| Crystal | Symmetry | System | experiment | Functional | Remark | Result |
|---|---|---|---|---|---|---|
| HgSnF₆ | R-3, #148 | - | - | r2SCAN | - | cell volume per atom 15 A^3/atom |
| Ba2AgAs | R3m | on the lattice of Ba2AgP | - | r2SCAN | - | mean nearest-neighbour distance 3.291 Å; average of the 6 shortest interatomic distances from the As site 3.214 Å |
| ZnSn₃O₄ | Pmm2, #25 | - | - | r2SCAN+rVV10 | - | density ρ 5.957 g/cm³; mean nearest-neighbour distance 2.097 Å; cell parameter a 3.774 Å; cell length b 7.614 Å; cell length c 4.711 Å; average of the 4 shortest interatomic distances from the Zn site 1.999 Å |
| Pt₃InSb | P-6m2, #187 | - | - | MACE-MPA-0 (machine-learned potential) | - | ΔEf -0.3 eV atom⁻¹ |
| MgAu₂ZnIn | P3m1, #156 | - | - | r2SCAN | - | cell volume per atom 19 A^3/atom |
| CaScLi₂Ga₂ | P-3m1, #164 | (0001) in-plane biaxial strain of +3% | - | HSE06 | - | softest optical mode frequency at q = 0 (negative if unstable) 69.90 1/cm |
| CaNiGeSi₂ | I4mm, #107 | - | - | PET-OMat-S (machine-learned potential) | - | bulk modulus 88 GPa |
| Cd₃In₂O₆ | R3m, #160 | - | - | HSE06 | - | theoretical direct band gap 1.401 eV |
| CaLaS₂F | P4/nmm, #129 | - | - | PBEsol | - | ΔEf -2.6 eV atom⁻¹ |
| InGaS2Te | Cc | - | - | PBEsol | - | static εr 10 |
| Na₄Au₂PSb | Amm2, #38 | - | - | r2SCAN | - | hole effective mass (harmonic mean over directions) 0.408 m₀ |
| PdFeOTe | P4/nmm, #129 | under uniaxial strain of -0.5% in the [110] direction | - | optB88-vdW+U | - | total magnetic moment per atom 1.0 μB per atom |
| BiOF | P6₃mc, #186 | - | BiOF (P4/nmm): band gap = 3.64 eV (optical gap) | r2SCAN+D3(BJ)-ATM | - | theoretical direct band gap 3.714 eV |
| FeC₂ | Immm, #71 | - | - | AM05 | - | electronic density of states near the Fermi level (within about 0.4 eV) 0.409 states/eV per atom |
| SrZrO3 | Pnma | - | static permittivity = 30 (perovskite, ceramic) | PBEsol | - | static εr 37 |
| Ta₂PdAu₃ | P4mm, #99 | - | - | HSE06 | - | softest optical mode frequency at q = 0 (negative if unstable) 69.48 1/cm |
| GaAs | - | under uniaxial strain of +3% in the [001] direction | unstrained GaAs (F-43m): band gap = 1.42 eV (300 K, bulk) | MN15-L | - | theoretical direct band gap 1.475 eV |
| rhombohedral KNbO₃ | R3m, #160 | +2% (0001) biaxial strain, out-of-plane dimension fixed | unstrained KNbO3 (Amm2): static permittivity = 1000 (single crystal, component paired with r42) | PBEsol | - | static εr 29 |
| Pb₃SSe₂ | P-3m1, #164 | - | - | LDA | - | theoretical direct band gap 0.275 eV |
| MgSe | P4₂/mnm, #136 | strained +2.25% in shear between [001] and [110] | - | r2SCAN | without LO-TO splitting | ω_max(Γ) 316 1/cm |
| CdZn₄S₃Te₂ | R3m, #160 | (11-20) in-plane biaxial strain of +0.75% | - | Stillinger-Weber (force field) | - | softest optical mode frequency at q = 0 (negative if unstable) 40.04 1/cm |
| GaAl₃N₂P₂ | P3m1, #156 | (0001) in-plane biaxial strain of +1.5% | - | MACE-MPA-0 (machine-learned potential) | - | E_strained − E_unstrained 3.598 meV per atom; direction-averaged in-plane stress σip (positive for tension) 2.418 GPa |
| SrAu2GeS2Se2 | C2 | - | - | TASK | - | theoretical E_gap 2.0 eV |
| TaP | I41md | - | band gap = 0 eV (metallic, no gap) | HSE06 | - | theoretical E_gap 0.0 eV |